TaSbO5 (space group Pm)
functional: MACE-MPA-0+D3(BJ) (machine-learned potential)
remark: doubtful
lowest zone-center optical phonon frequency (negative if imaginary): 39.18 cm-1

coesite (SiO2)
functional: Vashishta (force field)
lowest zone-center optical phonon frequency (negative if imaginary): 69.56 cm-1

orthorhombic B4PAs2Sb (space group Pmm2)
functional: PBE
lowest zone-center optical phonon frequency (negative if imaginary): 136.0 cm-1

SnSiO4 (space group Cmmm), +6.75% shear strain between [100] and [010]
functional: rigid-ion Morse (force field)
lowest zone-center optical phonon frequency (negative if imaginary): -215.9 cm-1

CaCd2As2 (space group P-3m1), +3% biaxial strain in the (0001) plane
functional: MACE-MPA-0 (machine-learned potential)
lowest zone-center optical phonon frequency (negative if imaginary): 57.57 cm-1

Ge2Si (space group I-4m2), +2% biaxial strain in the (001) plane, other dimensions held
functional: r2SCAN
lowest zone-center optical phonon frequency (negative if imaginary): 94.11 cm-1

monoclinic Cu7InO4 (space group C2/m), (001)-plane biaxial strain: +0.75%
functional: PBEsol
lowest zone-center optical phonon frequency (negative if imaginary): 33.05 cm-1

tetragonal NbKO3, (001)-plane biaxial strain: -2.4%
functional: r2SCAN
remark: doubtful: it relaxed to a cell whose proportions differ from the given one's by over 8%
lowest zone-center optical phonon frequency (negative if imaginary): 146.7 cm-1
direction-averaged optical dielectric constant: 4.676
static refractive index n(0) averaged over directions: 2.162
optical birefringence (extraordinary minus ordinary): -0.265
observed: unstrained NbKO3 (Amm2): electronic permittivity 4.5 (single crystal, at 1060 nm, square of refractive index at 1.06 um), refractive index 2.3, size of the birefringence 0.1478 (single crystal)

2H delafossite AlCuO2
functional: PBEsol
lowest zone-center optical phonon frequency (negative if imaginary): 72.56 cm-1
direction-averaged optical dielectric constant: 5.652
static refractive index n(0) averaged over directions: 2.377
optical birefringence (extraordinary minus ordinary): -0.348
observed: AlCuO2 (R-3m): electronic permittivity 3.6 (single crystal, along c, refractive index from interference fringes)

tetragonal HfO2 (space group I41/amd), cell parameters taken from TiO2
functional: PBE
lowest zone-center optical phonon frequency (negative if imaginary): -150.4 cm-1

1T-NiTe2, (10-10)-plane biaxial strain: +0.75%
functional: PBE+D3(BJ)
lowest zone-center optical phonon frequency (negative if imaginary): 79.77 cm-1

monoclinic NbTi2HfN4 (space group P2/m)
functional: PET-MAD-S 1.6 (machine-learned potential)
lowest zone-center optical phonon frequency (negative if imaginary): -130.3 cm-1

cubic Sn3N4 (space group I-43d)
functional: MACE-MPA-0 (machine-learned potential)
lowest zone-center optical phonon frequency (negative if imaginary): 77.80 cm-1

monoclinic ordered W0.75Mo0.25Si2 (space group P2/m)
functional: PBEsol
lowest zone-center optical phonon frequency (negative if imaginary): 147.8 cm-1

hexagonal CdS (space group P63mc), cell parameters taken from CdSe
functional: RPBE+D3
lowest zone-center optical phonon frequency (negative if imaginary): 43.75 cm-1

tetragonal InNiLa2Sb4 (space group P-4m2)
functional: PET-OMat-S (machine-learned potential)
lowest zone-center optical phonon frequency (negative if imaginary): -62.41 cm-1

WSe2, 2D slab, under an in-plane biaxial strain of +2%
functional: GFN1-xTB (tight binding)
lowest zone-center optical phonon frequency (negative if imaginary): 176.7 cm-1

cubic ordered Mg0.75Zn0.25Se (space group Pm-3m)
functional: PBEsol
lowest zone-center optical phonon frequency (negative if imaginary): 54.36 cm-1

rhombohedral ZnSiN2 (space group R-3m)
functional: PET-OMAD-S+D3(BJ) (machine-learned potential)
lowest zone-center optical phonon frequency (negative if imaginary): 105.3 cm-1

chalcopyrite AlCuTe2, under uniaxial strain of +2.4% in the [110] direction
functional: PBE
lowest zone-center optical phonon frequency (negative if imaginary): 57.02 cm-1

tetragonal AlPbS2F (space group P4/mmm), [001], [100] shear strain component = +6.75%
functional: PBEsol
remark: doubtful
lowest zone-center optical phonon frequency (negative if imaginary): -58.23 cm-1

Ni3Si (space group Pm-3m)
functional: PBE
lowest zone-center optical phonon frequency (negative if imaginary): 194.4 cm-1

Ga (space group Cmce), -1.5% biaxial strain in the (001) plane
functional: PBEsol
lowest zone-center optical phonon frequency (negative if imaginary): 82.77 cm-1

cubic Zr2SrPbO6 (space group Fm-3m)
functional: MACE-MPA-0 (machine-learned potential)
lowest zone-center optical phonon frequency (negative if imaginary): -175.6 cm-1

rhombohedral MgI2 (space group R-3m), (0001)-plane biaxial strain: +1.5%
functional: PBE+D3(BJ)
lowest zone-center optical phonon frequency (negative if imaginary): 64.08 cm-1

orthorhombic Cd2MgSTe2 (space group Imm2), biaxially strained by +3% in the (100) plane, cell otherwise fixed
functional: PBE
lowest zone-center optical phonon frequency (negative if imaginary): 37.32 cm-1

orthorhombic GaSBr (space group Pmmn), uniaxially strained by -3.6% along [010], zero transverse strain
functional: PBE+D3(BJ)
lowest zone-center optical phonon frequency (negative if imaginary): 64.04 cm-1

trigonal ordered CuIn0.5Ga0.5O2 (space group P-3m1), biaxially strained by +2.4% in the (10-10) plane, cell otherwise fixed
functional: PBE
lowest zone-center optical phonon frequency (negative if imaginary): 49.81 cm-1

Cd2SSe (space group P3m1), -3.6% biaxial strain in the (0001) plane, other dimensions held
functional: PBE
lowest zone-center optical phonon frequency (negative if imaginary): 31.60 cm-1

monoclinic Ta2AlLaS8 (space group Cm)
functional: PET-OMat-S (machine-learned potential)
lowest zone-center optical phonon frequency (negative if imaginary): -26.54 cm-1

cubic ZrN, biaxially strained by +2% in the (001) plane, cell otherwise fixed
functional: PET-MAD-S 1.6 (machine-learned potential)
lowest zone-center optical phonon frequency (negative if imaginary): 423.7 cm-1

orthorhombic Si5CGe4 (space group Imm2), (001)-plane biaxial strain: +1%
functional: MACE-MPA-0 (machine-learned potential)
lowest zone-center optical phonon frequency (negative if imaginary): 73.24 cm-1